First-principles data

Within DFT (PBEsol), ordered IrNiSi0.5Ge1.5 [#6] (+2% biaxial strain in the (001) plane) is found to have a theoretical E_gap of 0.00 eV. Within PBEsol+D3, ordered CuInS1.5Se0.5 [#5] (remark: doubtful: the gap is so narrow that the bands may be crossed or inverted) is found to have a theoretical minimum direct band gap of 0.018 eV. Measurements on CuInS1.5Se0.5 (alloy, I-42d) find a band gap of 1.33 eV (film, 295 K, optical transmission). Within DFT (PBE), Ba2MgCl4I2 [#139] (at 1.5 GPa) is found to have an atomic volume of 36.6 A^3/atom. Within DFT (PBE), HfO2 [#137] (at 4 GPa) is found to have a volume change of -2.143 %. AlSb (+1.2% biaxial strain in the (111) plane) was studied in DFT (PBEsol), where its lowest optical phonon frequency at Γ (imaginary shown as negative) equals 304.5 cm⁻¹. fluorite-type Al2Cu [Fm-3m] was studied in DFT (PBEsol) (remark: without LO-TO splitting), where its highest optical phonon frequency at Γ equals 286 cm⁻¹. LiInAsCl [P-6m2] was studied in DFT (PBE), where its DOS within ~0.2 eV of EF equals 1.123 states/eV per atom and its mean magnitude of the group velocity on the Fermi surface equals 2.271 10⁵ m/s. Within DFT (PBE), a sheet of NbWTe4 is found to have a workfunction of 4.84 eV.